Calculated properties

Formula	Space group	Case	Functional	Remark	Result	experiment
LaAgZnGa2	I-4m2	-	DFT-HSE06	-	D(E) averaged from about 0.2 eV below to about 0.2 eV above E$_F$ 0.307 states/eV per atom	-
TaRhCoZn	I-4m2	-	DFT-PBEsol	-	D(E) averaged from about 0.2 eV below to about 0.2 eV above E$_F$ 0.368 states/eV per atom; Fermi-surface average of v$_F$ 5.217 10⁵ m/s; G$_H$ 86.98 GPa; polycrystalline Young's modulus (Hill) 232.2 GPa; single-crystal elastic constant C11 293.8 GPa; single-crystal elastic constant C12 190.8 GPa	-
MnPt$_4$	I4/m, #87	-	mBEEF	not the ground state	D(E) averaged from about 0.2 eV below to about 0.2 eV above E$_F$ 1.109 states/eV per atom; spin polarization around the Fermi energy 7.00 %; largest on-site spin moment 4.079 μB	-
Ti2N2Se	P-3m1	on the lattice of Hf2N2Se	DFT-HSE06	-	D(E) averaged from about 0.2 eV below to about 0.2 eV above E$_F$ 0.118 states/eV per atom	-
SiGe$_2$	Pnnm, #58	-	HSE12s	-	D(E) averaged from about 0.2 eV below to about 0.2 eV above E$_F$ 0.261 states/eV per atom	-
Ba$_4$SnP	P4/mmm, #123	-	MS2	-	D(E) averaged from about 0.2 eV below to about 0.2 eV above E$_F$ 0.621 states/eV per atom	-
CrMn$_2$Ga	Fm$\bar{3}$m, #225	-	r²SCAN-L	doubtful	D(E) averaged from about 0.2 eV below to about 0.2 eV above E$_F$ 0.953 states/eV per atom; Fermi-surface average of v$_F$ 2.445 10⁵ m/s; spin polarization around the Fermi energy -35.13 %; largest on-site spin moment 3.344 μB	-
Ta$_5$Al	Cmmm, #65	-	HISS	-	D(E) averaged from about 0.2 eV below to about 0.2 eV above E$_F$ 0.785 states/eV per atom	-
Lu$_3$AlN	Pm$\bar{3}$m, #221	-	OFR2	-	D(E) averaged from about 0.2 eV below to about 0.2 eV above E$_F$ 0.371 states/eV per atom	-
MoIrCuAl3	P2/m	-	DFT-HSE06	-	D(E) averaged from about 0.2 eV below to about 0.2 eV above E$_F$ 0.347 states/eV per atom	-
HfRhSi2	Pmn21	on the lattice of HfNiSi2	r²SCAN+rVV10	-	D(E) averaged from about 0.2 eV below to about 0.2 eV above E$_F$ 0.329 states/eV per atom	-
La$_3$Bi$_2$S	Immm, #71	-	SG4	-	D(E) averaged from about 0.2 eV below to about 0.2 eV above E$_F$ 0.390 states/eV per atom	-
NbMo$_2$Pt	P4$_2$/mmc, #131	-	DFT-HSE06	-	D(E) averaged from about 0.2 eV below to about 0.2 eV above E$_F$ 0.951 states/eV per atom	-
YAu$_2$Zn$_3$	P6/mmm, #191	-	WC	-	D(E) averaged from about 0.2 eV below to about 0.2 eV above E$_F$ 0.421 states/eV per atom	-
CaCuSb	P6$_3$/mmc, #194	-	AM05	-	D(E) averaged from about 0.2 eV below to about 0.2 eV above E$_F$ 0.097 states/eV per atom	-
Au3Ag2Sn	R32	on the lattice of Au3In2Sn	TM	doubtful: it relaxed to a cell whose proportions differ from the given one's by over 8%	D(E) averaged from about 0.2 eV below to about 0.2 eV above E$_F$ 0.355 states/eV per atom	-
GaAlNAs	P222$_1$, #17	(010) in-plane biaxial strain of +2%	DFT-HSE06	doubtful: the average over energy may be far from the value at the Fermi level itself, and can even change the other way	D(E) averaged from about 0.2 eV below to about 0.2 eV above E$_F$ 0.041 states/eV per atom	-
Ca$_2$Ni	I4/mcm, #140	in the unit cell of Ca$_2$Rh	DFT-r2SCAN	-	D(E) averaged from about 0.2 eV below to about 0.2 eV above E$_F$ 0.621 states/eV per atom; orientationally averaged unscreened plasma frequency 3.094 eV; ω$_p$ (basal plane) 2.945 eV; Drude ħω_p (c-axis component) 3.373 eV; ρ × λ (directional average) 21.31 10⁻¹⁶ Ω m²; ρ$_{0λ}$ within the basal plane 23.08 10⁻¹⁶ Ω m²	-
Mo$_3$RuN$_4$	P$\bar{3}$m1, #164	-	DFT-PBEsol	-	D(E) averaged from about 0.2 eV below to about 0.2 eV above E$_F$ 0.611 states/eV per atom	-
LaCo2Sn2B	P4/mmm	-	optB88-vdW	-	D(E) averaged from about 0.2 eV below to about 0.2 eV above E$_F$ 0.858 states/eV per atom; spin polarization around the Fermi energy -14.30 %; largest on-site spin moment 0.677 μB	-
W$_2$AlNi	Pmm2, #25	-	HISS	-	D(E) averaged from about 0.2 eV below to about 0.2 eV above E$_F$ 0.592 states/eV per atom; Fermi-surface average of v$_F$ 3.333 10⁵ m/s	-
Si$_7$C	P$\bar{4}$m2, #115	external pressure of 15 GPa	PBEsol+D3(BJ)	-	D(E) averaged from about 0.2 eV below to about 0.2 eV above E$_F$ 0.076 states/eV per atom	-
fluorite-type Al2Cu	Fm-3m	-	DFT-PBEsol	-	D(E) averaged from about 0.2 eV below to about 0.2 eV above E$_F$ 0.281 states/eV per atom; Fermi-surface average of v$_F$ 11.40 10⁵ m/s; G$_H$ 59.07 GPa; polycrystalline Young's modulus (Hill) 148.5 GPa; relative energy E$_{rel}$ (reference: I4/mcm structure) -1.29 meV per atom; VRH Poisson's ratio 0.257	Al2Cu (I4/mcm): shear modulus = 41.4 GPa (4.2 K, ultrasonic pulse-echo), Young's modulus = 103 GPa, Poisson's ratio = 0.34
MgNi$_2$In	P4/mmm, #123	-	MS-PBEl	-	D(E) averaged from about 0.2 eV below to about 0.2 eV above E$_F$ 0.618 states/eV per atom; Fermi-surface average of v$_F$ 4.670 10⁵ m/s; relative energy E$_{rel}$ (reference: Fm$\bar{3}$m structure) 20.91 meV per atom	-